Computed values

platinum silicide Pt2Si (P-62m) by r2SCAN+rVV10 => DOS near EF (about ±0.2 eV) 0.190 states/eV per atom
Be2Pb2As3P (R3m) by PET-OMAD-S (machine-learned potential) => compression modulus 59 GPa
Ni-Ag compound Ni7Ag (Fm-3m), nickel-site cobalt (Co(Ni)) (next to 2 Ag and 10 Ni), 3.57% Co doping by DFT (PBEsol) (remark: doubtful) => net spin magnetic moment per cell 16.23 μ_B
Zr5AsSb3 (P63/mcm) by DFT-LDA => enthalpy of formation -0.95 eV atom⁻¹
Fe (001) (Fm-3m), film thickness 5.1 Å by PET-OMat-S (machine-learned potential) => surface energy σ 2.47 J m⁻² [expt.: Fe (δ, Im-3m): mean surface energy 1.91 J/m² (at melting point, in argon, zero creep)]
Rh, neutral rhodium self-interstitial (Rh(i)), 27-atom host supercell, chemical potentials taken from the elemental phases by DFT (PBEsol) => formation enthalpy 8.46 eV
Ti-In compound Ti3In, (0001)-cut slab, t ≈ 7 Å, outermost In atoms replaced with Ga by DFT (PBEsol) => net spin moment 0.52 μB per atom
platinum nickel silicide PtNi2Si6 (P-3m1), (11-20) surface plane, film thickness 7.9 Å by DFT (PBE) => mean distance to the closest neighbouring atom 2.364 angstrom, film thickness (nucleus to nucleus) 6.203 angstrom, shortest interatomic contact 2.285 angstrom
Sn2GeSi (R3m), (11-20) surface, 6.4 Å film, hydrogen-capped by DFT (PBEsol) => E_surf with the bulk solid and H2 molecules as reference states 0.190 J m⁻²
FeB-type TiSi (010), film thickness 5.4 Å by DFT (PBEsol) => vacuum work function 4.16 eV
WMoSeTe3 (P3m1), neutral tungsten-on-molybdenum antisite defect (W(Mo)), 24 atoms/cell by rev-vdW-DF2 => calculated widest band gap in the vicinity of the Fermi level 0.670 eV, calculated electronic gap between occupied and empty levels 0.670 eV
Bi2Te3-type In2Te3 by PBE+D3(BJ) => DOS near EF (about ±0.2 eV) 0.269 states/eV per atom
ScCoSn (Fmmm), (110) surface, 4.6 Å film by DFT (PBEsol) => surface energy σ 1.16 J m⁻²
titanium vanadium cobalt silicide TiVCo2Si2 (P21/m), (010) surface plane, film thickness 5.5 Å by DFT (PBE) => surface energy σ 2.72 J m⁻²
Sn3Si5 (I-42m) by PET-OMAD-S (machine-learned potential) => mean atomic volume 19.6 Å³/atom
WMoS3Se (P3m1), selenium-site arsenic (As(Se)), 1 out of 4 by HSEsol (remark: doubtful) => net spin magnetic moment per cell 0.500 μ_B, highest spin magnetic moment among all atomic sites 0.081 μ_B
lithium tantalum niobium oxide Li2TaNbO6 (Amm2) by DFT (PBE) => length of lattice vector a 5.674 angstrom, b lattice parameter 6.635 angstrom, lattice constant c 7.633 angstrom, mass density 4.435 g/cm3, mean distance to the closest neighbouring atom 1.912 angstrom, shortest interatomic contact 1.783 angstrom
orthorhombic NiGe (001) (Pnma), film thickness 11.5 Å by DFT (PBEsol) => mean distance to the closest neighbouring atom 2.329 angstrom, film thickness (nucleus to nucleus) 10.26 angstrom, shortest interatomic contact 2.315 angstrom
cadmium zinc oxide CdZnO2 (Cm), neutral cadmium-site vacancy (V(Cd)), (10-10) biaxial strain ε = +3% (indexed on the ordered crystal's axes), 36 atoms per cell, elemental reference states by DFT-LDA (remark: doubtful: it includes the strain energy of another functional's geometry) => formation enthalpy 5.42 eV
aluminum indium antimonide Al3InSb4 (P-43m), antimony-site phosphorus (P(Sb)), 1 out of 16 by revPBE (remark: doubtful: it includes the strain energy of another functional's geometry) => substitutional energy -0.35 eV
Mn-Fe-Co-Ni compound MnFe2Co2Ni7 (P2/m) by MEAM (force field) => VRH shear modulus G 84.07 GPa, Young's modulus (Voigt–Reuss–Hill average) 219.5 GPa, highest phonon frequency at q = 0 for the cell used in the calculation 301.2 1/cm, enthalpy of mixing ΔH_mix from the P2/m end members Mn3Co2Ni7 and Fe3Co2Ni7 7.831 meV/atom, ν (Hill average) 0.306, vL (polycrystal) 5.926 km s⁻¹
β-Lu2Si2O7 (110), film thickness 15.9 Å by HSE06@PBE => calculated minimum vertical band gap 5.897 eV [expt.: bulk Lu2Si2O7 (C2/m): optical gap 7.15 eV (10 K, exciton peak in synchrotron VUV luminescence excitation)]
tungsten molybdenum silicide W2MoSi6 (C222), molybdenum-site vanadium, 1 out of 4 by PW91 => calculated electronic gap between occupied and empty levels 0.000 eV
Pb2ZrTiO6 (Pmm2), P substituting for O (next to 2 Zr), 16.7% P by PBEsol0 (remark: doubtful) => net spin magnetic moment per cell 0.187 μ_B, highest spin magnetic moment among all atomic sites 0.056 μ_B